Compound  Space group  System  Theory  Remark  Result  expt.
LaAlH₆  R3̄m  -  r²SCAN  -  theoretical density 3.69 g cm⁻³; energy relative to competing phases -52 meV/atom; E_coh 3.12 eV/atom  -
(010) MnCo₆Al₅ surface  Cmmm  -  r²SCAN  -  r2SCAN-calculated carbon adsorption energy ΔE_C 2.181 eV; DFT-r2SCAN CH₃ adsorption energy 0.45 eV; r2SCAN adsorption energy of C relative to that of CH₃ 1.73 eV  -
rock-salt MnO  Fm-3m  -  r2SCAN+U  -  theoretical density 5.38 g cm⁻³  density 5.36 g/cm³ (manganosite)
RbNdTe₂  R3̄m  -  r2SCAN+rVV10  -  bulk modulus B 30 GPa  -
(001) Mn₃Ga₂O₈ surface  C2/m  on: cation  r2SCAN+U  with the H2O split  ΔE_ads(H₂O) at a metal/metalloid cation site -1.49 eV; E_ads(H₂O) − E_ads(NH₃) on a metal or metalloid ion -0.21 eV  -
TiSn₇O₁₆  Immm  -  r²SCAN  -  volume per atom 11.9 Å3/atom  -
orthorhombic Cu₂ZnSiSe₄  -  -  an optimally tuned hybrid with spin-orbit coupling  -  theoretical VBM–CBM gap 1.85 eV  band gap 2.2 eV (wurtz-stannite, indirect, E parallel to c, extrapolated to 0 K)
Ca3Bi2Te6  R-3m  -  vdW-DF-cx  -  net magnetization 0.00 μB/atom  -
NdCuS₂  P2₁/c  -  r²SCAN  no self-trapped carrier was found  EST(h⁺) 0.00 eV  -
ordered ZnSe₀.₇₅S₀.₂₅  P4̄3m  -  r2SCAN+rVV10  -  formation enthalpy -0.86 eV/atom  -
ordered Mg₀.₄Cd₀.₆Te₀.₂S₀.₈  I4̄m2  antimony-for-tellurium substitution (Sb_Te)  the study of a defect (r2SCAN+rVV10, against HSE06's band edges, with one trapped carrier's self-interaction removed)  -  E_form (mid-gap Fermi level, growth conditions favoring the defect) 0.67 eV; ΔHf of the defect at EF = E_VBM + Eg/2 on its energetically preferred site, in its most favorable growth limit 0.67 eV  -
SrMg₉Al₃  C2/m  -  r²SCAN  -  formation enthalpy -0.07 eV/atom  -
BaMg₂P₂  P3̄m1  -  evGW0  -  theoretical VBM–CBM gap 2.26 eV  -
(001) Zr₈C₂O surface  C2/m  -  r²SCAN  -  E_surf 1.69 J m⁻²  -
AgCd2GaS4  Pmn21  -  HSE06  -  theoretical direct band gap 2.23 eV; theoretical band gap with SOC 2.22 eV  band gap 2.28 eV (single crystal, 297 K, optical absorption edge), optical gap 2.15 eV (orthorhombic, 300 K)
RbMgCl₃  P6₃/mmc  -  r2SCAN+U, scaled to measurement  -  Eem(Mn²⁺) from r²SCAN+U 1.97 eV  -
Ta₄Nb₂C₅  C2/m  -  PBEsol  -  formation enthalpy -0.70 eV/atom  -
Sc₄Fe₃Ga₁₆  P4/mmm  -  r²SCAN  -  theoretical density 6.48 g cm⁻³; energy relative to competing phases 20 meV/atom; E_coh 3.67 eV/atom; electronic DOS g(EF) 0.33 per eV per atom  -
Nd4MgIr  F-43m  -  r²SCAN  -  formation enthalpy -0.41 eV/atom  -
Ni₂In₃  P3̄m1  -  r²SCAN  -  formation enthalpy -0.22 eV/atom  formation enthalpy -104 kJ/mol, or -0.215 eV per atom (at 298 K)
HfTi₄N₄  I4/m  -  r2SCAN+rVV10  -  bulk modulus B 251 GPa  -
BaW₂O₆  Cmcm  -  HSE06  -  volume per atom 13.9 Å3/atom  -
BaSrLaBiO₆  Pc  -  HSE06  -  theoretical VBM–CBM gap 3.68 eV  -
(001) Ag₂MgGeSe₄ surface  I4̄  -  r²SCAN  may be polar  E_surf 0.49 J m⁻²  -